## Li2CuSb [F-43m], -2% uniaxial strain along [111]
mBJ results
theoretical band gap: 0.74 eV

## zinc blende ZnSe, (001) biaxial strain, ε_∥ = +2%, ε_⊥ = 0
GW (G0W0 from PBE) results
theoretical band gap: 2.13 eV
measured: unstrained ZnSe (F-43m): band gap 2.6 eV (300 K)

## ordered CdSe₀.₂₅Te₀.₇₅ [P4̄m2]
PBEsol0 results
theoretical band gap: 1.89 eV

## Mg2Si [Fm-3m], -1.6% uniaxial strain along [111]
B3LYP results
remark: doubtful: the step to a band edge, which was taken from another method's bands, may not hold here
theoretical band gap: 1.11 eV
measured: unstrained Mg2Si (antifluorite, Fm-3m): band gap 0.77 eV (0 K)

## hexagonal lithium iodide
HSE06@PBE results
theoretical band gap: 5.31 eV
measured: LiI (P63mc): optical gap 6.12 eV (film, exciton spectrum)

## Cd1 H2 O2 [P3̄m1]
r2SCAN0 results
theoretical band gap: 4.34 eV
measured: Cd1 H2 O2 (P-3m1): band gap 4.45 eV (nanostructure, 40 nm, optical absorption)

## boron nitride [P6̄m2], pressure: 6 GPa
GFN1-xTB (tight binding) results
theoretical band gap: 3.71 eV
measured: BN (P-6m2) at ambient pressure: optical gap 6.04 eV (deep-UV cryogenic micro-photoluminescence of the exciton)

## Al1 Ga2 N3 [I4̄m2]
rSCAN results
theoretical band gap: 2.92 eV
measured: Al1 Ga2 N3 (alloy, P63mc): band gap 4.09 eV (film, photoluminescence peak)

## Al2 Ge2 La1 [P3̄m1], uniaxial [0001] strain of +2%
GGA-PBE results
theoretical band gap: 0.00 eV
measured: unstrained Al2 Ge2 La1 (P-3m1): band gap 0 eV (a metal, no gap)

## ordered Sc₀.₅In₀.₅N [P4̄m2]
HSE results
theoretical band gap: 2.38 eV

## ordered ZnS₀.₅Te₀.₅ [P3m1], pressure: 2 GPa
PBE0@PBE results
theoretical band gap: 1.88 eV
measured: ZnS0.5Te0.5 (alloy) at ambient pressure: band gap 2.36 eV

## antifluorite lithium telluride
GGA-PBEsol results
theoretical band gap: 2.34 eV

## InGaN2 [P3m1]
HSE03 results
theoretical band gap: 1.22 eV
measured: In0.5Ga0.5N (alloy, wurtzite, P63mc): band gap 1.75 eV (film, 295 K, optical absorption)

## antifluorite beryllium carbide, +1.6% biaxial strain parallel to (001)
GGA-PBEsol results
theoretical band gap: 0.82 eV

## ZnGeN2 [R-3m], -3.6% biaxial strain in the (0001) plane
mBJ results
theoretical band gap: 2.66 eV
measured: unstrained ZnGeN2 (orthorhombic, Pna21): band gap 3.3 eV

## marcasite-type FeP2 [Pnnm]
GW (G0W0 from PBE) results
theoretical band gap: 0.54 eV
measured: band gap 0.37 eV

## rock salt lithium chloride [Fm3̄m]
GW (G0W0 from PBE) results
theoretical band gap: 9.14 eV
measured: band gap 9.33 eV

## Al5 Ta1 [P6₃22]
GGA-PBEsol results
theoretical band gap: 0.00 eV

## scheelite-type BaWO4 [I41/a]
mBJ results
theoretical band gap: 5.55 eV

## Ti2 W3 [I4/mmm]
AM05 results
theoretical band gap: 0.00 eV

## iron diarsenide [Pnnm], pressure: 5 GPa
HSE results
theoretical band gap: 1.27 eV
measured: FeAs2 (marcasite, Pnnm) at ambient pressure: band gap 0.2 eV (single crystal, electrical resistivity)

## ordered Cd₀.₇₅Hg₀.₂₅S [P4̄3m]
GGA-PBEsol results
theoretical band gap: 0.58 eV

## rock salt zirconium monoboride [Fm3̄m]
GGA-PBEsol results
theoretical band gap: 0.00 eV
measured: band gap 0 eV (cubic, a metal, no gap)

## Li2CaSiO4 [I-42m]
GGA-PBE results
theoretical band gap: 5.25 eV

## potassium telluride [Fm3̄m]
GW (G0W0 from PBEsol) results
theoretical band gap: 3.66 eV

## w-aluminum nitride, +1.5% biaxial strain parallel to (0001)
GW (G0W0 from PBE) results
theoretical band gap: 5.47 eV
measured: unstrained AlN (wurtzite, P63mc): band gap 6.2 eV (300 K, direct)

## zinc blende gallium(III) phosphide, pressure: 0.5 GPa
HSE06@PBE results
theoretical band gap: 2.25 eV
measured: GaP (cubic, F-43m) at ambient pressure: band gap 2.26 eV (300 K)

## O2 Rb1 Tl1 [R3̄m]
GGA-PBEsol results
theoretical band gap: 0.92 eV

## antifluorite Li2Se [Fm-3m], -2% uniaxial strain along [111]
GW (G0W0 from PBE) results
theoretical band gap: 4.32 eV

## GaAl2As3 [I-4m2]
PBEsol+D3(BJ) results
theoretical band gap: 1.30 eV

## Ti2InGe [P63/mmc]
GGA-PBE results
theoretical band gap: 0.00 eV

## B2 N1 P1 [P4̄m2], +4.5% [001] uniaxial strain, lateral dimensions fixed
GW (G0W0 from LDA) results
theoretical band gap: 1.80 eV